Simulation summary

Calculations on Cr2MoVN4 in P-6m2 (P-6m2 order with 9% unlike pairs) with DFT (PBEsol) yield an average DOS within approximately ±0.4 eV of the Fermi level of 0.561 states/eV per atom and an energy per atom referenced to the P-6m2-ordered phase with 18% unlike pairs of 18.47 meV atom⁻¹.
With HSE06 hybrid DFT, we obtain for Sc3Sb2Te in P-3m1 (on the lattice of Y3Sb2Te) a computed band gap of 0.00 eV.
Calculations on MnMoO4 in C2/c with HSE06 hybrid DFT (remark: not the ground state) yield a computed band gap of 2.04 eV.
With r2SCAN-L, we obtain for MnAl6 in Cmcm (+2.4% shear strain between [001] and [100]) an average DOS within approximately ±0.4 eV of the Fermi level of 0.339 states/eV per atom.
Calculations on In3Al2N4Sb in R3m with r2SCAN meta-GGA yield an average DOS within approximately ±0.2 eV of the Fermi level of 0.093 states/eV per atom.
With HSE06 hybrid DFT, we obtain for SrPtH4 in Immm (shear strain of +3.38% between the [001] and [100] directions) an average electron effective mass of 0.30 mₑ.
With PET-OMat-S (machine-learned potential), we obtain for Sc5SnTe4 in I4/m a modulus of rigidity (Hill average) of 27.54 GPa, a Young's modulus E in the Hill approximation of 71.62 GPa, an elastic stiffness coefficient c11 of 117.8 GPa, an elastic stiffness coefficient c12 of 35.97 GPa, an elastic stiffness coefficient c13 of 21.03 GPa and an elastic stiffness coefficient c33 of 146.7 GPa.
With DFT (PBEsol), we obtain for RbZn4As3 in P4/mmm a volume per atom of 21.7 A^3/atom. Experiment gives it a volume of 22.52 Å³/atom (200 K, diffraction).
Calculations on Mg2TaSe3 in P-3m1 with WC yield an average DOS within approximately ±0.2 eV of the Fermi level of 0.385 states/eV per atom.
Calculations on CaCo2O3 in Cmmm with DFT (PBEsol) (remark: without LO-TO splitting) yield a highest phonon wavenumber at q = 0 (without LO–TO splitting) of 677 cm^-1.
With MACE-MPA-0 (machine-learned potential), we obtain for Zr27O49 in P3m1 a volume per atom of 12.0 A^3/atom.
Calculations on Ni6Cu2Zn in Fmmm with HSE06 hybrid DFT (remark: doubtful: the cell isn't fully relaxed) yield a magnetization M of 0.46 Bohr magnetons per atom.
With BEEF-vdW, we obtain for Hg3Zn4Te7 in R3m ((0001) in-plane biaxial strain of -4.5%) a volume per atom of 31.6 A^3/atom.
Calculations on Y12AlSn3 in P4/mmm with r2SCAN-L yield an average DOS within approximately ±0.4 eV of the Fermi level of 1.312 states/eV per atom.
With r2SCAN meta-GGA, we obtain for Hg2SO4 in P2/c an average electron effective mass of 0.38 mₑ.
Calculations on CaN6 in Fddd ((100) in-plane biaxial strain of -2.4%) with DFT (PBEsol) (remark: doubtful) yield a harmonic mean of the directional hole effective masses of 4.486 mₑ.
Calculations on ordered ZrNBr0.25Cl0.25I0.5 in C2 with HSE06+D3 yield a total energy with respect to the Fmm2-ordered phase of -9.684 meV atom⁻¹.
Calculations on Rb2InH5 in P4/mmm (at the lattice parameters of K2InH5) with PET-OMAD-S (machine-learned potential) yield an elastic stiffness coefficient c44 of 19.41 GPa, a Poisson's ratio (Voigt–Reuss–Hill average) of 0.240, a vL (polycrystal) of 3.467 km/s, an isotropic aggregate VS of 2.028 km/s and a Debye temperature from elastic constants of 259.5 K.
With HSE06 hybrid DFT, we obtain for InMnVF6 in P312 (under uniaxial strain of -3.6% in the [11-20] direction, other dimensions fixed) a computed band gap of 2.77 eV.
Calculations on CaCuSb2 in P4/nmm with PET-OMat-S (machine-learned potential) yield a formation enthalpy of -0.47 eV atom⁻¹.
With DFT (PBEsol), we obtain for Sr5Ag in P4/mmm a bulk modulus K of 16 GPa.
With PET-OMat-S (machine-learned potential), we obtain for Sn2BiScSe2S3 in Cm (+2.4% biaxial strain in the (001) plane) a volume per atom of 28.5 A^3/atom.
Calculations on hcp Ru in P63/mmc (+1.5% uniaxial strain along [11-20]) with r2SCAN meta-GGA yield a mean lateral strain ε_lat of -0.342 %.
With RPA@PBEsol, we obtain for Ti2CoAl2 in R3m (remark: doubtful: it includes the strain energy of another functional's geometry) a formation enthalpy of -0.07 eV atom⁻¹.